Li3O4V (space group Pmn21, #31); PBEsol; volume per atom: 10.5 Å3/atom [experiment: volume 10.65 Å³/atom (diffraction)]
AgCs2S4Ta (space group Fddd, #70), ε_[100] = +3%, uniaxial; PET-OMAD-S (machine-learned potential); ΔE vs. the undeformed cell: 4.704 meV atom⁻¹; σ (uniaxial, tension positive): 1.575 GPa